Calculated properties

compound	symmetry	system	observed	method	remark	result
AlBaCu2	Pmmn, No. 59	(0 1 0) facet, 6.9 Å thick	-	HSE06 hybrid DFT	doubtful	density of states within about 0.2 eV of the Fermi level 0.471 states/eV per atom
NaNiO2	Pmmn, No. 59	(1 0 0) facet, 4.2 Å thick	-	r2SCAN meta-GGA	-	mean distance to the nearest neighbour 1.962 Å; distance between the film's outermost nuclei 3.098 Å; shortest distance between two atoms 1.782 Å
CdHgMg2SeTe3	Pm, No. 6	-	-	PET-MAD-S 1.6 (machine-learned potential)	-	transverse speed of sound in a polycrystal 1.559 km/s; elastic Debye temperature 163.2 K
Al2Ir2La	P4/nmm, No. 129	(1 0 0) facet, 8.5 Å thick	-	MS-B86bl	-	work function 3.86 eV
MnZnTi2O6	R3	In substituting for Zn, 1 in 4	-	DFT-LDA	-	net spin moment of the cell 19 μB; largest spin moment on one atom 4.576 μB
ZnSnGe2O7	C2	neutral Zn-on-Ge antisite, 33-atom cell	-	r²SCAN+D3(BJ)	-	net spin moment of the cell 2 μB; largest spin moment on one atom 0.738 μB
AuCu4La	F-43m, No. 216	neutral lanthanum vacancy, 24 atoms per supercell, pure elements as reference	-	r2SCAN meta-GGA	doubtful	formation energy 3.44 eV
CsCdAs	P4/nmm	(100) surface, 11.5 Å film	-	GGA-PBEsol	-	ionization energy 2.97 eV
P2Sn	Pa-3, No. 205	-	-	MACE-MPA-0 (machine-learned potential)	-	volume 21.4 Å³/atom
Cl3Pu	P63/m, No. 176	-	-	mTASK	-	largest spin moment on one atom 5.093 μB
Al8NiZr2	P4/mmm, No. 123	cobalt-for-nickel substitution, 1 of 4 replaced	-	r2SCAN meta-GGA	-	lattice constant a 4.102 Å; lattice constant c 10.73 Å; mean distance from the doped site to its 8 nearest neighbours 2.412 Å; change in volume per atom -0.137 %
PdPt3	P63/mmc, No. 194	(0001) facet, 7.0 Å thick	-	r²SCAN+SOC	-	density of states within about 0.2 eV of the Fermi level 1.642 states/eV per atom
AuPt4	I4/m, No. 87	-	-	EAM (force field)	-	volume 16.0 Å³/atom
S4Se4TaW3	Cm, No. 8	chlorine-for-selenium substitution (site 4 of 4), 1 of 8 replaced	-	GFN1-xTB (tight binding)	-	density of states within about 0.4 eV of the Fermi level 0.287 states/eV per atom
AgCoF4	Cmmm, No. 65	-	-	r2SCAN meta-GGA	not the ground state	volume 13.7 Å³/atom
Au10CaPd2	P-1, No. 2	neutral gold vacancy (10-fold site), 26 atoms per supercell, pure elements as reference	-	GGA-PBEsol	-	formation energy 0.81 eV
Ag2GeSnTe4	Fmm2, No. 42	neutral tellurium vacancy (site 1 of 2), 32 atoms/cell	-	HSE06 hybrid DFT	-	density of states within about 0.4 eV of the Fermi level 0.044 states/eV per atom
Br3CsK2	Immm, No. 71	(0 1 0) facet, 6.9 Å thick	-	GGA-PBEsol	-	surface energy 0.09 J/m2
Cl4NaOTa	C2/m, No. 12	isolated sheet, 2L	-	rev-vdW-DF2	doubtful: the cells may differ in a second way, such as a distortion that only some of them made, so their differences needn't come from the stated change	ionization energy 8.05 eV
cubic CdCl3Cs	-	neutral cesium vacancy, 35 atoms/cell	undoped CdCl3Cs (P63/mmc): optical gap = 4.75 eV (optical absorption)	r²SCAN+rVV10	-	calculated widest gap near the Fermi level 2.502 eV; calculated gap between filled and empty levels 0.000 eV
NbS8Ta2W	P3m1, No. 156	phosphorus-for-sulfur substitution (site 4 of 8), 1 of 32 replaced	-	GAM	doubtful: the cells may differ in a second way, such as a distortion that only some of them made, so their differences needn't come from the stated change	density of states within about 0.4 eV of the Fermi level 0.495 states/eV per atom
InAl5	P4/mmm	(110) surface, 4.2 Å film	-	DFT-LDA	doubtful: it includes the strain energy of another functional's geometry	surface energy 0.97 J/m2
PdS4Sn	P-1, No. 2	-	-	r²SCAN+D3(BJ)	-	lattice constant a 3.602 Å; lattice constant b 5.902 Å; lattice constant c 6.183 Å; density 4.770 g/cm³; mean distance to the nearest neighbour 2.425 Å; mean distance from Pd to its 6 nearest neighbours 2.402 Å
Ge2Si	P-3m1, No. 164	neutral germanium vacancy (next to 3 Ge and 1 Si), 24 atoms/cell	-	r2SCAN meta-GGA	-	calculated gap between filled and empty levels 0.000 eV
K2Pd3Se4	Fmmm	(110) surface, 8.2 Å film	-	HSE06 hybrid DFT	-	work function 4.82 eV
Pd2ScTi	P4/mmm, No. 123	neutral scandium-on-palladium antisite, 32 atoms/cell	-	r²SCAN+rVV10+SOC	-	density of states within about 0.4 eV of the Fermi level 1.084 states/eV per atom
Sr2Pt3InGe4	P-4m2	-	-	r2SCAN meta-GGA	-	lattice constant a 4.404 Å; lattice constant c 10.59 Å
Cd4S3Se2Zn	Cm, No. 8	(0 1 0) facet, 8.2 Å thick	-	vdW-DF-cx	-	electron affinity 4.07 eV
FeNi4Pd	C2/m, No. 12	-	-	GGA-PBEsol	-	shortest distance between two atoms 2.446 Å
MgMoTi2	P4/mmm, No. 123	(1 1 0) facet, 11.4 Å thick	-	WC	-	work function 3.80 eV
Al2BaGa2Sr	P4mm, No. 99	neutral gallium vacancy (site 1 of 2), 24 atoms per supercell, pure elements as reference	-	PET-OMat-S (machine-learned potential)	-	formation energy 1.74 eV
Pt2Si	P31m	Al substituting for Pt (11-fold site), 1 in 18	-	r2SCAN meta-GGA	doubtful: the cell's symmetry or starting geometry may have kept it from a lower structure	substitution energy 0.15 eV